Simulation summary

According to DFT (PBE), hafnium indium carbide MAX phase in P6_3/mmc has a sound velocity, longitudinal of 4.74 km/s, a shear wave velocity of 2.88 km/s and a TD of 362 K. Experiment gives it a Debye temperature of 330 K (211 MAX phase, calorimetric).
At the PBE+D3 level, B1 rubidium iodide shows a sound velocity, longitudinal of 2.26 km/s, a shear wave velocity of 1.21 km/s and a TD of 101 K. In the lab, it shows a longitudinal speed of sound of 2.245 km/s (298 K), a transverse speed of sound of 1.198 km/s (298 K) and a Debye temperature of 103 K (from elastic constants).
According to PBE+D3, galena (PbS) in Fm-3m has a sound velocity, longitudinal of 3.64 km/s, a shear wave velocity of 2.06 km/s and a TD of 221 K. Experimentally, PbS (Fm-3m) has a longitudinal speed of sound of 3450 m/s (300 K, ultrasonic pulse-echo), a transverse speed of sound of 1900 m/s (300 K, ultrasonic pulse-echo) and a Debye temperature of 229 K (rock salt, 300 K).
At the revTPSS level, fcc calcium in Fm-3m shows a sound velocity, longitudinal of 4.30 km/s, a shear wave velocity of 2.37 km/s and a TD of 219 K. In experiments on it, the longitudinal speed of sound is 4.39 km/s, the transverse speed of sound is 2210 m/s, or 2.21 km/s (α (Cu type, fcc)) and the Debye temperature is 220 K (calorimetric, low temperature).
According to optB88-vdW, rutile MnF2 in P42/mnm has a sound velocity, longitudinal of 5.70 km/s, a shear wave velocity of 2.62 km/s and a TD of 360 K. Experimentally, it has a longitudinal speed of sound of 5.777 km/s (rutile, 298 K, isotropic Hill average from single-crystal elastic constants, ultrasonic pulse), a transverse speed of sound of 2.802 km/s (rutile, 298 K, isotropic Hill average from single-crystal elastic constants, ultrasonic pulse) and a Debye temperature of 392.4 K (rutile, 293 K, from elastic constants, Hill average of single-crystal constants, pulse ultrasonic).
At the DFT-LDA level, rock-salt KBr in Fm-3m shows a sound velocity, longitudinal of 3.30 km/s, a shear wave velocity of 1.78 km/s and a TD of 175 K. As measured, it has a longitudinal speed of sound of 3.051 km/s (rock salt, single crystal, 300 K, Hill average of single-crystal constants, ultrasonic pulse), a transverse speed of sound of 1.695 km/s (isotropic speed) and a Debye temperature of 174 K (calorimetric, limit T to 0 K).
At the BEEF-vdW level, body-centered cubic vanadium shows a sound velocity, longitudinal of 6.02 km/s, a shear wave velocity of 2.31 km/s and a TD of 321 K. In experiments on it, the longitudinal speed of sound is 6000 m/s (bcc), the transverse speed of sound is 2774 m/s (293 K) and the Debye temperature is 383 K (A2).
At the revPBE+D3 level, Ca1 Mn2 O4 in Pbcm shows a sound velocity, longitudinal of 6.55 km/s, a shear wave velocity of 3.84 km/s and a TD of 567 K.
At the SCAN level, chromium tetraphosphide in C2/c shows a sound velocity, longitudinal of 7.92 km/s, a shear wave velocity of 4.84 km/s and a TD of 622 K.
At the DFT (r2SCAN) level, ytterbium in Fm-3m shows a sound velocity, longitudinal of 2.10 km/s, a shear wave velocity of 1.18 km/s and a TD of 106 K. As measured, Yb (fcc, Fm-3m) has a longitudinal speed of sound of 1820 m/s. As measured, Yb (α, P63/mmc) has a Debye temperature of 118 K (from elastic constants, at 0 K).
At the DFT (PBE) level, CeCo3B2 in P6/mmm shows a sound velocity, longitudinal of 6.54 km/s, a shear wave velocity of 3.67 km/s and a TD of 544 K. Measurements on it find a Debye temperature of 278 K (calorimetric, specific heat).
According to rev-vdW-DF2, sapphire (aluminum oxide) has a sound velocity, longitudinal of 10.6 km/s, a shear wave velocity of 6.25 km/s and a TD of 1003 K. Experiment gives it a longitudinal speed of sound of 10.88 km/s (295 K, Voigt-Reuss-Hill average of measured elastic constants), a transverse speed of sound of 6.25 km/s (ceramic, AD995 alumina, density 3.88 g/cm3) and a Debye temperature of 1010 K (sapphire).